[HSE06@PBE] ZnGeO₃ in R3̄c, #167: calculated band gap = 3.36 eV
[DFT-PBEsol] CaC2-I in I4/mmm, -1.5% uniaxial strain along [110]: strain energy Es = 1.390 meV/atom, uniaxial stress (tension positive) = -1.792 GPa
[MACE-MPA-0 (machine-learned potential)] Ru₂GeHf in P4/mmm, #123: lowest Γ-point phonon frequency excluding acoustic modes (imaginary reported as negative) = 126.8 cm^-1
[PBE0] zinc-blende BP: calculated direct band gap = 5.097 eV [experimental value: BP (F-43m): smallest direct gap = 4.25 eV (film, photo- and electroreflectance)]
[HSE06@PBE] rock-salt LiCl, biaxial ε∥ = -1.5%, (110) plane: calculated band gap = 7.81 eV [experimental value: unstrained LiCl (Fm-3m): optical gap = 8.6 eV (lowest absorption peak)]
[DFT-PBEsol] ZrSiC₂ in P3m1, #156: lowest Γ-point phonon frequency excluding acoustic modes (imaginary reported as negative) = 165.8 cm^-1
[DFT-r2SCAN] NbWCN in P3m1, #156: DOS near EF (about ±0.2 eV) = 0.106 states/eV per atom
[DFT-PBEsol] NaInO₂ in R3̄m, #166, -1.5% [0001] uniaxial strain (remark: doubtful): hole effective mass (harmonic mean over directions) = 1.430 mₑ
[DFT-PBE] B1 NaI: calculated band gap = 3.57 eV [experimental value: band gap = 5.9 eV]
[DFT-PBEsol] ZnGeN2 in R-3m: Debye temperature from elastic constants = 587.3 K
[DFT-PBEsol] Pt2Si in I4/mmm: basal-plane resistivity scaling figure of merit (ρ0λ) = 17.22 10⁻¹⁶ Ω m², (ρλ)_c = 6.191 10⁻¹⁶ Ω m²
[DFT-PBEsol] wurtzite AlN in P6₃mc, #186, biaxial ε∥ = -2%, (0001) plane: lowest Γ-point phonon frequency excluding acoustic modes (imaginary reported as negative) = 224.5 cm^-1, mean κ_lat (T = 300 K) = 363.1 W/(m K), κL perpendicular to c at 300 K = 374.9 W/(m K), c-axis component of the lattice thermal conductivity tensor at 300 K = 339.4 W/(m K), κl,avg (300 K, no isotope scattering) = 363.6 W/(m K) [experimental value: unstrained AlN (P63mc): thermal conductivity = 180 W/(m K) (ceramic, sintered), thermal conductivity = 285 W/(m K) (295 K); unstrained AlN (wurtzite, P63mc): thermal conductivity = 2.5 W/(cm K) (single crystal, 300 K)]
[PET-OMAD-S (machine-learned potential)] breithauptite (NiSb): cell volume per atom = 16.9 Å³ per atom [experimental value: volume = 17.22 Å³/atom (diffraction)]
[PET-OMAD-S (machine-learned potential)] ordered AlSb₀.₂₅P₀.₇₅ in P4̄3m, #215: Voigt–Reuss–Hill shear modulus = 36.77 GPa, E_Hill = 94.33 GPa, highest Γ-point phonon frequency of the simulation cell = 402.7 cm^-1, AlSb–AlP mixing energy (F4̄3m endmembers as reference) = 49.99 meV/atom, Poisson's ratio (Voigt–Reuss–Hill average) = 0.283, HV (empirical estimate) = 5.553 GPa
[SCAN] clausthalite (PbSe), +3% [001] uniaxial strain: cell volume per atom = 29.8 Å³ per atom [experimental value: unstrained PbSe (Fm-3m): volume = 28.71 Å³/atom (diffraction)]
[DFT (LDA)] K4H3I in Pm-3m: me* = 0.52 mₑ
[AM05] zinc-blende AlAs in F4̄3m, #216, -2.4% [110] uniaxial strain: calculated direct band gap = 1.770 eV [experimental value: unstrained AlAs (F-43m): smallest direct gap = 3.02 eV]
[DFT-PBE] hcp Al in P6₃/mmc, #194: DOS near EF (about ±0.4 eV) = 0.416 states/eV per atom
[WC] ordered Sc₀.₅Ga₀.₅N in R3̄m, #166: hole effective mass (harmonic mean over directions) = 0.638 mₑ
[DFT-PBEsol] AgCuSn in F4̄3m, #216: Debye temperature from elastic constants = 209.8 K
[DFT-PBEsol] Ta₃Ru₂W in P4/mmm, #123: DOS near EF (about ±0.2 eV) = 0.648 states/eV per atom, Voigt–Reuss–Hill shear modulus = 93.74 GPa, E_Hill = 251.9 GPa, stiffness matrix element C11 = 375.4 GPa, stiffness matrix element C12 = 246.4 GPa, stiffness matrix element C13 = 187.3 GPa
[PBE+D3] Ag₂CuIn in I4̄m2, #119, at the lattice parameters of Ag₂CuAl (remark: doubtful): mean Fermi speed = 11.24 10⁵ m/s
[MACE-MPA-0 (machine-learned potential)] Mo₃Ag in Pm3̄m, #221: formation enthalpy = 0.42 eV per atom
[revTPSS] ordered In₀.₅Al₀.₅N in P3m1, #156: me* = 0.11 mₑ